Computed values

With PBEsol, we obtain for cubic Al1 V3 (space group Pm-3n) (ε_biax = +1.5% in the (001) plane) a volume of 13.5 Å³ per atom.
With HSE06, we obtain for monoclinic Mg2 O7 P2 (space group P21/c) (lattice parameters set to Fe2P2O7 values) a theoretical smallest direct gap of 7.443 eV.
Calculations on CuMnO2 (space group P-1) (-1% uniaxial strain along [100]) with r2SCAN yield a mean electron effective mass of 1.03 electron masses.
Calculations on monoclinic Cr1 P8 V1 (space group C2) with r2SCAN (remark: doubtful: a missing or small moment may come from starting with too little spin, or none) yield a volume of 15.3 Å³ per atom.
Calculations on orthorhombic Co2 Y1 Zn1 (space group Pmma) with PBEsol+SOC yield a net magnetic moment of 0.62 μB per atom.
Calculations on tetragonal Mo1 Ni2 W1 (space group P4/mmm) with r2SCAN (remark: doubtful) yield a mean Fermi velocity of 3.691 10⁵ m/s.
Calculations on trigonal Mg1 Rh2 Si2 Y1 (space group P-3m1) with PBEsol (remark: without LO-TO splitting) yield a highest zone-center phonon frequency of 373 cm⁻¹.
With PBEsol, we obtain for monoclinic Cu2GeS3 a mean electron effective mass of 0.12 electron masses.
Calculations on trigonal Mo1 S6 Sn1 V1 (space group P3m1) (pressurized to 3 GPa) with WC yield a net magnetic moment of 0.11 μB per atom.
Calculations on tetragonal Al1 Co4 Ga1 Ti2 (space group P4/mmm) (P4/mmm configuration, 33% heteroatomic pairs) with r2SCAN yield a density of states within about 0.4 eV of the Fermi level of 0.721 states/eV per atom and an energy relative to the P4/mmm order with 100% unlike pairs of 173.5 meV/atom.
Calculations on rhombohedral Co3 Nb1 Ru1 Ta1 (space group R3m) with TPSS yield a density of states within about 0.2 eV of the Fermi level of 1.319 states/eV per atom, a spin polarisation near the Fermi level of -16.42 % and a largest spin moment on one atom of 0.924 μB.
Calculations on tetragonal Te1 Tl1 (space group I4/mcm) (lattice parameters set to TlSe values) with SCAN yield a density of states within about 0.2 eV of the Fermi level of 0.127 states/eV per atom.
With rev-vdW-DF2, we obtain for tetragonal Al1 Au1 O2 (space group I-42d) a volume of 13.0 Å³ per atom.
With TASK, we obtain for As2SeSBr2 (space group Pm) a theoretical smallest direct gap of 1.755 eV.
With PET-MAD-S 1.6 (machine-learned potential), we obtain for tetragonal Al1 Ga3 Pt4 Sr2 (space group P-4m2) a volume of 19.9 Å³ per atom.
With r2SCAN+SOC, we obtain for tetragonal Sb1 Sc1 Te1 (space group P4/nmm) a volume of 25.5 Å³ per atom.
With r2SCAN, we obtain for monoclinic Be3 Pb3 S2 Se4 (space group Cm) a formation energy of -0.64 eV per atom.
With PET-OMat-S (machine-learned potential), we obtain for trigonal Fe2 La1 Mg1 Sb2 (space group P-3m1) a formation energy of -0.32 eV per atom.
With PBEsol, we obtain for hexagonal Fe1 Na6 S4 (space group P63mc) a volume of 21.1 Å³ per atom.
With DSH, we obtain for trigonal As2 Br2 Mo1 W1 (space group P3m1) (ε_biax = +2% in the (0001) plane) a theoretical band gap of 0.88 eV.
With LDA, we obtain for HgCr2O4 (space group I41/amd) (-3% biaxial strain in the (100) plane, other dimensions held) a largest spin moment on one atom of 2.911 μB. In the lab, HgCr2O4 (Fd-3m) shows an ordered moment of 1.74 μB (for Cr, assuming a single magnetic phase, at a low temperature, by neutron diffraction, on a polycrystal).
Calculations on rhombohedral Ag1 As1 I6 Li2 (space group R-3) with PBE0 yield a theoretical smallest direct gap of 3.483 eV.
Calculations on hexagonal Al1 C1 O1 Y1 (space group P63mc) with RPA@r2SCAN yield a formation energy of -1.91 eV per atom.
With vdW-DF-C09, we obtain for InGa3PAs3 (space group Pmm2) a theoretical band gap of 0.23 eV.
Calculations on monoclinic As3 Ga1 Sb4 Se4 Te8 (space group Pm) with rev-vdW-DF2 yield a volume of 28.4 Å³ per atom.
With HSE06, we obtain for a sheet of PtSeTe (remark: doubtful: this k-mesh is coarse for a metal) an ionization potential of 5.68 eV.
Calculations on NiAs-type NbS (space group P63/mmc) (at 5 GPa) with r2SCAN yield a lattice constant a of 3.264 Å, a lattice constant c of 6.596 Å, a density of 6.820 g/cm³, a mean distance to the nearest neighbour of 2.504 Å, a shortest distance from Nb to its first shell of neighbours of 2.504 Å and a longest distance from Nb to its first shell of neighbours of 2.504 Å. As measured, NbS (NiAs type, P63/mmc) at ambient pressure has a = 3.32, c = 6.46 Å (298 K).
Calculations on tetragonal Ga2 Ir1 Ni3 Re2 (space group P-4m2) with BEEF-vdW yield a density of states within about 0.2 eV of the Fermi level of 1.045 states/eV per atom.
With MACE-MPA-0 (machine-learned potential), we obtain for tetragonal Al2 Co2 Y1 (space group I4/mmm) a volume of 16.1 Å³ per atom.
Calculations on monoclinic Ag1 Au1 La2 Mg4 (space group Pm) with r2SCAN yield a formation energy of -0.40 eV per atom.
Calculations on cubic Mg1 Nb1 Rh2 (space group Fm-3m) (lattice parameters set to MgNbFe2 values) with r2SCAN yield a mean distance to the nearest neighbour of 2.703 Å and a mean distance from the Rh site to its 8 nearest neighbours of 2.703 Å.
With r2SCAN, we obtain for monoclinic Rh1 Sn1 Te1 (space group P21/c) (ε_biax = +3% in the (010) plane) an energy relative to the unstrained cell of 23.50 meV/atom and a mean in-plane stress, positive in tension of 5.316 GPa.